Fe4O(PO4)2 (P21/c) by r2SCAN+U -> cell volume per atom 11.3 A^3/atom; vs measured: volume = 11.23 Å³/atom (diffraction)
Ag$_{5}$LaSe$_{4}$ (Immm, #71) by DFT (r2SCAN) -> cell volume per atom 24.4 A^3/atom
SrLa3VO8 (Cmcm) by DFT (r2SCAN) -> cell volume per atom 16.2 A^3/atom
NiIr (C2/m) by DFT (r2SCAN) -> cell volume per atom 12.4 A^3/atom
Pd2AuGe4 (R-3m) by DFT (r2SCAN) -> cell volume per atom 18.2 A^3/atom
NbFePd14 (P4/mmm) by DFT (r2SCAN) -> cell volume per atom 14.9 A^3/atom
Ca3Pd3Cu (Cmcm) by DFT (r2SCAN) -> cell volume per atom 21.5 A^3/atom
Mg6InBi5 (P-1) by r2SCAN+rVV10 -> cell volume per atom 27.1 A^3/atom
C$_{20}$H$_{17}$N$_{3}$ (P2$_{1}$, #4) by r2SCAN+rVV10 -> cell volume per atom 8.8 A^3/atom
C$_{2}$SSnTi$_{4}$ (P$\bar{6}$m2, #187) by DFT (r2SCAN) -> cell volume per atom 13.7 A^3/atom
Au$_{2}$Ga$_{2}$YZn (P$\bar{3}$m1, #164) by DFT (r2SCAN) -> cell volume per atom 18.6 A^3/atom
Br$_{6}$PuSr (R$\bar{3}$, #148) by r2SCAN+rVV10 -> cell volume per atom 34.8 A^3/atom
CoSb$_{3}$Sm (Pbcm, #57) by DFT (r2SCAN) -> cell volume per atom 23.3 A^3/atom
Ag$_{2}$BaScSe$_{4}$ (I222, #23) by r2SCAN+rVV10 -> cell volume per atom 26.5 A^3/atom
IrPtGa4 (I41/amd) by DFT (r2SCAN) -> cell volume per atom 17.2 A^3/atom
Al$_{3}$Rh$_{2}$ (I4/mmm, #139) by DFT (r2SCAN) -> cell volume per atom 13.7 A^3/atom